First-principles data

crystal; symmetry; experiment; theory; cell volume per atom [A^3/atom]
rhombohedral Bi2Se3; R-3m; volume = 28.38 Å³/atom (diffraction); LDA; 28
Sn6Ge8Si5C; Pm; -; LDA; 23